Computed values

At the r2SCAN level, Ce3GeO8 (I-42m) shows a calculated band gap of 2.03 eV.

According to HSE06, YbBr2 (Pnnm, #58) has a calculated band gap of 3.18 eV.

At the r2SCAN+rVV10 level, Li2MoO3S (Pmn21, #31) shows a calculated band gap of 3.03 eV.

At the DD-RSH-CAM with spin-orbit coupling level, HgAlS2 (Amm2) shows a calculated band gap of 2.86 eV.

At the HSE06 level, Na2CuSbCl6 (R3) shows a calculated band gap of 3.65 eV.

According to r2SCAN, LiYS2 (P3m1) has a calculated band gap of 3.01 eV.

According to HSE06, ordered ZnSe0.5S0.5 (P-4m2, #115) has a calculated band gap of 2.76 eV.

According to HSE06, 2H-WS2 (P63/mmc) has a calculated band gap of 1.55 eV. In experiments on it, the band gap is 1.4 eV (layered van der Waals crystal, 300 K, ionic liquid-gated ambipolar transistor transfer curves).

According to HSE06, LiNbS2 (R3m, #160) has a calculated band gap of 1.20 eV.

At the HSE06 level, La6UO12 (R-3, #148) shows a calculated band gap of 3.74 eV.

At the HSE06 level, PdSnSe (Pca21) shows a calculated band gap of 0.00 eV.

At the r2SCAN level, Ba2PdTl (P-3m1, #164) shows a calculated band gap of 0.00 eV.

According to r2SCAN, Mo4PdP5 (P63/mmc, #194) has a calculated band gap of 0.00 eV.

At the HSE06+D3 level, AuBr (P42/ncm, #138) shows a calculated band gap of 2.72 eV.

At the HSE06 level, La3CuSnS7 (P63, #173) shows a calculated band gap of 2.87 eV.

According to r2SCAN+rVV10, Tl5(HPO3)(PO4) (P1, #1) has a calculated band gap of 2.92 eV.

At the HSE06 level, PbClF (P31m, #157) shows a calculated band gap of 4.20 eV. Experimentally, PbClF (P4/nmm) has an optical gap of 4.59 eV (single crystal, transmission edge).

According to LDA, Zr4RuPt (I422, #97) has a calculated band gap of 0.00 eV.

At the HSE06 level, NaAlS2 (C2/c, #15) shows a calculated band gap of 4.37 eV.

At the HSE06 level, Ca2NbO3N (P212121, #19) shows a calculated band gap of 2.55 eV.

At the DD-r2SCANH with spin-orbit coupling level, Cs4RbAu2Cl3 (P2/m, #10) shows a calculated band gap of 3.70 eV.

According to HSE06, monoclinic Rb2MoO4 has a calculated band gap of 5.97 eV.

At the HSE06 level, BiGaTeO6 (P-31c) shows a calculated band gap of 3.63 eV. In experiments on BiGaTeO6 (P312), the band gap is 3.49 eV (298 K, UV-vis diffuse reflectance).

At the HSE06 level, ordered SnSe0.5S0.5 (Pmn21, #31) shows a calculated band gap of 1.04 eV.